With r²SCAN, we obtain for V3GeC2 (P63/mmc) a density of 6.37 g/cm³, an energy above competing phases of 33 meV/atom, a cohesive energy of 6.06 eV/atom and a states at Fermi level of 0.70 per eV per atom.
Calculations on AtBr (Pnma) with HSE06+D3 yield a net moment of 0.00 μB/atom.
With r²SCAN+rVV10, we obtain for ZnPdO$_3$ (C2/m) a density of 6.60 g/cm³, an energy above competing phases of 71 meV/atom and a cohesive energy of 3.88 eV/atom.
Calculations on ZnSnF6 (Fm-3m) with HSE (remark: or more) yield a least vertical distance from the electrons' band to the next, near its edge, in HSE06 of 3 eV and a least vertical distance from the electrons' band to the next, near its edge, in HSE06, up to 5 eV of 5.00 eV.
Calculations on LiMgCuGa (F-43m) with r²SCAN yield a bulk modulus of 57 GPa.
With r²SCAN, we obtain for HoCoSn (Pnma) a spin polarisation of the current, negative for the minority spin of 0.00 %, a lowest plasma frequency of any direction of 1.40 eV, a highest plasma frequency of any direction of 1.57 eV, a resistivity times mean free path of 44.9 10⁻¹⁶ Ω m², a resistivity times mean free path, along the best axis of 43.6 10⁻¹⁶ Ω m² and a resistivity times mean free path, along the worst axis of 47.1 10⁻¹⁶ Ω m².
With HSEsol, we obtain for Ga$_3$Mo$_4$Se$_{11}$ (P321) a calculated least direct gap of 1.90 eV, a calculated band gap with spin-orbit coupling of 1.78 eV, a density of 5.93 g/cm³ and an energy above competing phases of 2 meV/atom.
With r²SCAN, we obtain for ZnAl$_2$SiN$_4$ (Pmc2$_1$) a bulk modulus of 213 GPa.
Calculations on CuAu-ordered Ga2AsP (P-4m2) with HSE yield a calculated band gap of 1.90 eV. In experiments on Ga2AsP (alloy, F-43m), the band gap is 2.0 eV (300 K).
With HSE, we obtain for NaMg$_5$CdInO$_8$ (Pm) a calculated band gap of 2.72 eV.
Calculations on Cu2Ta2Nb2O11 (C2/c) (temperature: 300) with r²SCAN+U yield a lattice thermal conductivity along c at 300 K by the Boltzmann equation in r2SCAN+U of 3.13 W/(m K).
Calculations on CuBe2BSe4 (I-42m) (carriers: electrons) with PBEsol, with the gap widened to HSE06's yield an electronic permittivity with the gap widened to HSE06's of 6.7 and a static permittivity with the gap widened to HSE06's of 8.2.